Q: What does HSE06+D3 give for tetragonal ordered MgTe0.5Se0.5 (I-42d, No. 122)?
A: The ΔEf is -1.2 eV atom⁻¹.

Q: What does DFT (r2SCAN) give for α-magnesium pyrovanadate?
A: The ΔEf is -2.8 eV atom⁻¹.
As measured, Mg2V2O7 (triclinic, P-1) has a formation enthalpy of -2835.9 kJ/mol (298 K).

Q: What does DFT (r2SCAN) give for MgCoGe (P4/nmm)?
A: The ΔEf is -0.2 eV atom⁻¹.

Q: What does DFT (r2SCAN) give for rhombohedral Pu2Al3Ge (R-3m, No. 166)?
A: The ΔEf is -0.5 eV atom⁻¹.

Task: estimate the DFT (r2SCAN) result for rhombohedral ScInTe2 (R-3m, No. 166).
Answer: ΔEf -1.0 eV atom⁻¹

Task: estimate the r2SCAN+D4 result for β-As2Te3 (R-3m).
Answer: ΔEf 0.0 eV atom⁻¹
Measurements on As2Te3 (monoclinic, C2/m) find a formation enthalpy of -37.7 kJ/mol (298.15 K).

Task: estimate the DFT (r2SCAN) result for Ti3GaO (Cmcm).
Answer: ΔEf -1.5 eV atom⁻¹

Task: estimate the r2SCAN+U result for α-molybdenum(VI) oxide.
Answer: ΔEf -1.9 eV atom⁻¹
In the lab, it shows a formation enthalpy of -180.3 kcal/mol (orthorhombic MoO3 type, 298 K).

Q: What does r2SCAN+rVV10 give for BiRuO5 (P1)?
A: The ΔEf is -0.9 eV atom⁻¹.

Task: estimate the DFT (r2SCAN) result for trigonal Ba3Si6O12N2 (P-3, No. 147).
Answer: ΔEf -2.9 eV atom⁻¹

Q: What does r2SCAN+rVV10 give for orthorhombic K2Nb3Se6 (Amm2, No. 38)?
A: The ΔEf is -1.2 eV atom⁻¹.

Q: What does DFT (r2SCAN) give for orthorhombic YPdZn (Pnma, No. 62)?
A: The ΔEf is -0.8 eV atom⁻¹.

Task: estimate the DFT (r2SCAN) result for orthorhombic Ti16CoC8As7 (Amm2, No. 38).
Answer: ΔEf -0.9 eV atom⁻¹

Task: estimate the DFT (r2SCAN) result for pseudobrookite-type magnesium dititanate.
Answer: ΔEf -3.3 eV atom⁻¹
In the lab, it shows a formation enthalpy of -2509 kJ/mol (298 K, NIST-JANAF thermochemical tables).

Task: estimate the HSEsol result for trigonal Ba24Zr5WO36 (P-3, No. 147).
Answer: ΔEf -2.9 eV atom⁻¹

Q: What does hybrid DFT (HSE06) give for orthorhombic Ga10Ge2O19 (Cmc2_1, No. 36)?
A: The ΔEf is -1.9 eV atom⁻¹.

Q: What does r2SCAN+rVV10 give for monoclinic MnF3 (manganese trifluoride) (C2/c, No. 15)?
A: The ΔEf is -2.9 eV atom⁻¹.
As measured, it has a formation enthalpy of -256 kcal/mol, or -2.78 eV/atom (298 K, mass spectrometry and calorimetry).

Task: estimate the r2SCAN+rVV10 result for geikielite (MgTiO3) (R-3).
Answer: ΔEf -3.3 eV atom⁻¹
Measurements on it find a formation enthalpy of -1573.6 kJ/mol, or -3.2619 eV/atom.

Q: What does DFT (r2SCAN) give for Gd5Ru2O12 (C2/m)?
A: The ΔEf is -2.9 eV atom⁻¹.

Q: What does DFT (r2SCAN) give for orthorhombic SrCa(CO3)2 (Pmc2_1, No. 26)?
A: The ΔEf is -2.4 eV atom⁻¹.

Q: What does r2SCANh give for Cu3SbSe3 (Pnma)?
A: The ΔEf is -0.2 eV atom⁻¹.
Experimentally, it has a formation enthalpy of -164 kJ/mol (powder, 298 K, EMF).

Q: What does DFT (r2SCAN) give for cubic ScCu4Sn (F-43m, No. 216)?
A: The ΔEf is -0.2 eV atom⁻¹.

Task: estimate the DFT (r2SCAN) result for monoclinic BaMn3O6 (C2/m, No. 12).
Answer: ΔEf -2.3 eV atom⁻¹

Task: estimate the rev-vdW-DF2 result for monoclinic AsS2 (C2, No. 5).
Answer: ΔEf -0.1 eV atom⁻¹

Q: What does DFT (r2SCAN) give for M'-yttrium tantalate?
A: The ΔEf is -3.6 eV atom⁻¹.
Experimentally, it has a formation enthalpy of -2067 kJ/mol, or -3.571 eV/atom (M' monoclinic, powder, 298 K, oxide melt solution calorimetry with literature oxide enthalpies).

Q: What does DFT (r2SCAN) give for triclinic Be35CoSe36 (P1, No. 1)?
A: The ΔEf is -0.8 eV atom⁻¹.

Q: What does r2SCAN+rVV10 give for monoclinic SrO2 (strontium peroxide) (C2/c, No. 15)?
A: The ΔEf is -2.2 eV atom⁻¹.
In the lab, SrO2 (I4/mmm) shows a formation enthalpy of -630.9 kJ/mol (298 K).

Task: estimate the r2SCAN+U result for monoclinic KMo(AsO4)2 (C2/m, No. 12).
Answer: ΔEf -1.7 eV atom⁻¹

Q: What does r2SCAN+rVV10 give for CuHg2BTe4 (I-4)?
A: The ΔEf is 0.0 eV atom⁻¹.

Task: estimate the DFT (r2SCAN) result for rhombohedral NiCo8Rh15S32 (R-3m, No. 166).
Answer: ΔEf -0.6 eV atom⁻¹

Q: What does DFT (r2SCAN) give for GaNb3O9 (C2/c)?
A: The ΔEf is -2.6 eV atom⁻¹.

Task: estimate the DFT (r2SCAN) result for rhombohedral Li2CuZn2 (R-3m, No. 166).
Answer: ΔEf -0.2 eV atom⁻¹